DFT results

Measurements on MoP (P-6m2) find a density of 7.34 g/cm³. According to LDA, MoP (No. 109) has a theoretical density of 7.508 g cm⁻³, a mean distance to the closest neighbouring atom of 2.428 angstrom, a lattice constant a of 3.182 angstrom, a unit cell dimension c of 11.09 angstrom and an average distance from the Mo site to its 6 nearest neighbors of 2.435 angstrom.

At the GGA-PBE level, InAlAsSb (Pmm2) shows a Voigt–Reuss–Hill shear modulus of 27.02 GPa and an isotropic Young's modulus in the Voigt–Reuss–Hill (VRH) scheme of 68.36 GPa.

According to PET-MAD-S 1.6 (machine-learned potential), O2Si (No. 46) (+1.5% uniaxial strain along [100], other dimensions held) has a strain energy of 1.057 meV atom⁻¹ and an axial stress under uniaxial loading (tensile positive) of 1.255 GPa.

At the PBE+D3(BJ) level, BrPSi (No. 46) (+1% uniaxial strain along [001]) shows a volume per atom of 26 Å3/atom.

According to LAK, MgY2NiLi (Cmmm) has a calculated energy band gap of 0.0 eV.

According to rev-vdW-DF2, Ge2VSbTe5 (P3m1) has a lattice constant a of 4.160 angstrom, a unit cell dimension c of 16.67 angstrom, a theoretical density of 6.354 g cm⁻³ and a mean distance to the closest neighbouring atom of 2.876 angstrom.

At the r²SCAN level, La2LiNiSb4 (No. 115) shows an average DOS within approximately ±0.2 eV of the Fermi level of 0.377 states/eV per atom.

At the GGA-PBEsol level, Al3Bi4Ga (No. 215) shows a lattice constant a of 6.345 angstrom, a theoretical density of 6.413 g cm⁻³, a mean distance to the closest neighbouring atom of 2.746 angstrom, a shortest Al nearest-neighbour distance of 2.749 angstrom and a distance from aluminum to the furthest atom in its first coordination sphere of 2.749 angstrom.

At the GGA-PBE level, Al3AsP2 (No. 156) shows a lattice constant a of 3.945 angstrom, a unit cell dimension c of 9.665 angstrom, a theoretical density of 2.776 g cm⁻³, a mean distance to the closest neighbouring atom of 2.398 angstrom, a shortest As nearest-neighbour distance of 2.442 angstrom and a distance from arsenic to the furthest atom in its first coordination sphere of 2.475 angstrom.

At the GGA-PBE level, lithium niobate-type GeO3Zn shows a theoretical density of 6.202 g cm⁻³, a mean distance to the closest neighbouring atom of 1.920 angstrom, a lattice constant a of 5.096 angstrom, a unit cell dimension c of 13.28 angstrom and an average distance from the Ge site to its 6 nearest neighbors of 1.946 angstrom.

At the GGA-PBE level, a 2D form of BiInSnTe4 (remark: doubtful) shows an E_vac − E_CBM of 4.5 eV.

In the lab, unstrained O3SrTi (Pm-3m) shows a volume of 11.91 Å³/atom (diffraction). At the MACE-MPA-0 (machine-learned potential) level, O3SrTi (No. 38) (-2% biaxial strain in the (010) plane) shows a volume per atom of 12 Å3/atom.

At the PET-OMAD-S (machine-learned potential) level, HfN2Ti (No. 123) (+2.4% shear strain between [100] and [001]) shows a strain energy of 2.279 meV atom⁻¹ and a tangential stress of 2.851 GPa.

According to PBE+D3(BJ), SnSSe (Cm) (+1% biaxial strain in the (001) plane) has an electron band mass of 0.33 m0.

According to r²SCAN, a 2D form of Mo2S5Se3W2 has a calculated energy band gap of 1.7 eV.

According to BLYP, Pb3Ti2SnO9 (Cm) (-3% uniaxial strain along [001], other dimensions held) has a calculated energy band gap of 2.2 eV.

At the GGA-PBEsol level, Al2GaP3 (No. 9) (+3% biaxial strain in the (001) plane) shows a lattice constant a of 6.889 angstrom, a unit-cell parameter b of 11.93 angstrom, a unit cell dimension c of 6.621 angstrom, a theoretical density of 2.819 g cm⁻³, a mean distance to the closest neighbouring atom of 2.368 angstrom and a shortest P nearest-neighbour distance of 2.365 angstrom.

According to GGA-PBEsol, As2B3InN2 (No. 160) has a volume per atom of 12 Å3/atom.

According to PBE+D3(BJ), BiTe4V (No. 187) has an average DOS within approximately ±0.2 eV of the Fermi level of 0.582 states/eV per atom, a spin polarisation of the electronic states near the Fermi level of -25.32 % and a largest local spin magnetic moment μ_spin of 0.878 μB.

At the LDA level, BCo (No. 62) (+2% uniaxial strain along [100]) (remark: doubtful) shows an average DOS within approximately ±0.2 eV of the Fermi level of 0.227 states/eV per atom.

According to GGA-PBE, Sc2SeTe2 (No. 119) has an enthalpy of formation of -1.1 eV atom⁻¹.

According to GGA-PBE, C6CrTa3V2 (No. 12) has an average DOS within approximately ±0.4 eV of the Fermi level of 0.451 states/eV per atom, a spin polarisation of the electronic states near the Fermi level of 11.49 % and a largest local spin magnetic moment μ_spin of 1.546 μB.

At the SevenNet-0 (machine-learned potential) level, AlGaO3 (No. 148) (remark: without LO-TO splitting) shows a highest phonon wavenumber at q = 0 (without LO–TO splitting) of 678 cm-1.

In experiments on GdNi2 (Fd-3m), the saturation moment per atom is 2.37 μB (cubic Laves, 4.2 K). According to LDA, GdNi2 (Fd-3m) has a total magnetic moment per atom of 0.0 μB/atom.

At the PBE+SOC level, MoRh (R-3m) (+2% biaxial strain in the (0001) plane) shows an average DOS within approximately ±0.2 eV of the Fermi level of 0.927 states/eV per atom and a ⟨vF⟩ of 5.706 10⁵ m/s.

At the r2SCAN+D3(BJ) level, SSe3Sn2 (No. 164) (+0.5% biaxial strain in the (0001) plane) shows a volume per atom of 26 Å3/atom.

At the GGA-PBEsol level, Co5FeMnPt (No. 47) (+1% uniaxial strain along [010]) shows a total magnetic moment per atom of 1.7 μB/atom.

According to optB88-vdW, IOY (No. 129) has an electron band mass of 1.55 m0.

According to GGA-PBEsol, N3NbTa2 (No. 44) has a lattice constant a of 2.929 angstrom, a unit-cell parameter b of 17.21 angstrom, a unit cell dimension c of 5.074 angstrom, a theoretical density of 12.91 g cm⁻³, a mean distance to the closest neighbouring atom of 2.211 angstrom and a shortest Nb nearest-neighbour distance of 2.219 angstrom.

According to PBE0, NbO10Ta2V (No. 38) has a calculated energy band gap of 4.1 eV.

At the GGA-PBE level, Ge2S3Sn (No. 8) shows a volume per atom of 24 Å3/atom.

At the GGA-PBEsol level, GeMn2Ni4Zn (No. 12) shows a lattice constant a of 7.655 angstrom, a unit-cell parameter b of 3.721 angstrom, a unit cell dimension c of 7.410 angstrom, a theoretical density of 8.681 g cm⁻³, a mean distance to the closest neighbouring atom of 2.484 angstrom and a β (conventional cell) of 119.0 °.